{"formula": "NbMoO₄", "case": "2D sheet, +1.2% biaxial strain in its plane", "xc": "LDA", "work function Φ [eV]": 7.7}
{"formula": "rocksalt PbSe", "xc": "r²SCAN", "V/N [Å^3/atom]": 29, "observed": "volume = 28.71 Å³/atom (diffraction)"}
{"formula": "Mg₂ZnO₃", "sg": "Immm, no. 71", "xc": "GGA-PBEsol", "E_f [eV atom⁻¹]": -2.4}
{"formula": "MgZn₃F₈", "sg": "Immm, no. 71", "xc": "PET-MAD-S 1.6+D3(BJ) (machine-learned potential)", "E_f [eV atom⁻¹]": -2.9}
{"formula": "Cd₄Sb₂O", "sg": "I4/mmm, no. 139", "xc": "MACE-MPA-0 (machine-learned potential)", "E_f [eV atom⁻¹]": -0.2}
{"formula": "In₄AlBP₆", "sg": "P3m1, no. 156", "xc": "GGA-PBE", "remark": "doubtful: it includes the strain energy of another functional's geometry", "E_f [eV atom⁻¹]": -0.1}
{"formula": "SnGeSb₄Te₈", "sg": "C2/m, no. 12", "case": "-0.8% biaxial strain in the (100) plane", "xc": "GGA-PBE", "maximum first-shell Te–neighbour separation r_max [Å]": 3.357, "strain along the (100) plane normal [%]": 0.831}
{"formula": "Ag₂Cu₂Al", "sg": "Immm, no. 71", "xc": "EAM (force field)", "V/N [Å^3/atom]": 15}
{"formula": "Ga₂B₂N₃P", "sg": "Pmm2, no. 25", "xc": "r²SCAN", "calculated bandgap [eV]": 1.6}
{"formula": "Na₃NbO₈", "sg": "I4̄2m, no. 121", "xc": "LDA", "electron band mass [mₑ]": 1.61}
{"formula": "AlH3", "sg": "R-3c", "case": "-2% uniaxial strain along [0001]", "xc": "r²SCAN", "E_strain [meV/atom]": 1.506, "applied uniaxial stress (σ > 0 for tension) [GPa]": -2.293}
{"formula": "Rb₂AgInBr₆", "sg": "Fm3̄m, no. 225", "case": "on the lattice of Cs2AgInBr6", "xc": "GGA-PBEsol", "remark": "doubtful", "polycrystalline longitudinal sound velocity [km s⁻¹]": 2.755, "polycrystalline transverse sound velocity [km s⁻¹]": 1.127, "Debye temperature ΘD from the average sound velocity [K]": 119.0}
{"formula": "baddeleyite-type TiO₂", "sg": "P2₁/c, no. 14", "xc": "GGA-PBE", "V/N [Å^3/atom]": 10, "observed": "volume = 8.68 Å³/atom (diffraction)"}
{"formula": "HfZr₂SnS₈", "sg": "C2/m, no. 12", "case": "-3% biaxial strain in the (001) plane", "xc": "GGA-PBE", "maximum first-shell Sn–neighbour separation r_max [Å]": 2.602, "strain along the (001) plane normal [%]": 1.218}
{"formula": "CdPbO₂", "sg": "P4mm, no. 99", "xc": "HSE06@PBE", "calculated bandgap [eV]": 2.4}
{"formula": "Cu2MnSnTe4", "sg": "I-42m", "xc": "GGA-PBEsol", "density [g/cc]": 5.977, "mean NN distance [Å]": 2.594, "cell length a [Å]": 6.084, "cell length c [Å]": 12.18, "mean distance d_avg of the 4 nearest atoms from the Te site [Å]": 2.640, "observed": "a = 6.049, c = 12.098 Å (tetragonal)"}
{"formula": "GeGa₂Te₄", "sg": "R3m, no. 160", "case": "-0.8% biaxial strain in the (0001) plane", "xc": "LDA", "E_strain [meV/atom]": 1.023, "average in-plane stress (tensile positive) [GPa]": -0.849}
{"formula": "AuNi2", "sg": "I4/mmm", "case": "spins ferromagnetic", "xc": "GGA-PBEsol", "near-Fermi-level density of states (DOS, window half-width ≈ 0.4 eV) [states/eV per atom]": 1.284, "spin polarisation near the Fermi level [%]": -51.82, "maximum site-projected spin moment [μ_B]": 0.481}
{"formula": "CuAu-ordered AlGaN₂", "sg": "P4̄m2, no. 115", "xc": "PET-OMat-S (machine-learned potential)", "GH [GPa]": 115.2, "isotropic Young's modulus in the Voigt–Reuss–Hill (VRH) scheme [GPa]": 285.0, "C11 [GPa]": 367.5, "C12 [GPa]": 41.14, "C13 [GPa]": 133.4, "C33 [GPa]": 270.9}
{"formula": "Mg₃Pd₃As₄", "sg": "P4̄3m, no. 215", "xc": "GGA-PBE", "V/N [Å^3/atom]": 22}
{"formula": "CoNi₇Si₄", "sg": "P3̄m1, no. 164", "xc": "r²SCAN+rVV10", "near-Fermi-level density of states (DOS, window half-width ≈ 0.4 eV) [states/eV per atom]": 0.531}
{"formula": "FeNiB", "sg": "Ima2, no. 46", "xc": "GGA-PBEsol", "near-Fermi-level density of states (DOS, window half-width ≈ 0.2 eV) [states/eV per atom]": 0.792, "spin polarisation near the Fermi level [%]": -34.38, "maximum site-projected spin moment [μ_B]": 1.843}
{"formula": "CdHg₄Te₅", "sg": "I4̄m2, no. 119", "xc": "GGA-PBE", "V/N [Å^3/atom]": 37}
{"formula": "Ti₃WSi₈", "sg": "Amm2, no. 38", "xc": "LDA", "calculated bandgap [eV]": 0.0}
{"formula": "In₂PAs", "sg": "P3m1, no. 156", "case": "+2% biaxial strain in the (0001) plane", "xc": "r²SCAN", "E_strain [meV/atom]": 8.661, "average in-plane stress (tensile positive) [GPa]": 2.478}
{"formula": "NbWS₃Se", "sg": "P3m1, no. 156", "xc": "GFN1-xTB (tight binding)", "V/N [Å^3/atom]": 17}
{"formula": "GaBCO", "case": "2D sheet", "xc": "GGA-PBEsol", "remark": "doubtful", "VBM depth below vacuum [eV]": 6.0}
{"formula": "Al₃GaAs₄", "sg": "P4̄3m, no. 215", "case": "-2.25% biaxial strain in the (111) plane, other dimensions held", "xc": "r²SCAN", "E_strain [meV/atom]": 14.72, "average in-plane stress (tensile positive) [GPa]": -4.739}
{"formula": "Ba₂Ti₂N₃F₃", "sg": "P4̄m2, no. 115", "xc": "GGA-PBE", "V/N [Å^3/atom]": 14}
{"formula": "LiNbCl6", "sg": "R-3", "xc": "GGA-PBEsol", "remark": "without LO-TO splitting", "maximum zone-center phonon frequency (no LO-TO splitting) [cm-1]": 362}
{"formula": "Cd₂Mn₂SeTe₃", "sg": "Cm, no. 8", "case": "+1.5% biaxial strain in the (001) plane", "xc": "GGA-PBEsol", "net spin moment [μB/atom]": 1.2}
{"formula": "BaFeO3", "sg": "P63/mmc", "xc": "LDA", "near-Fermi-level density of states (DOS, window half-width ≈ 0.2 eV) [states/eV per atom]": 0.308, "spin polarisation near the Fermi level [%]": -99.30, "maximum site-projected spin moment [μ_B]": 1.671}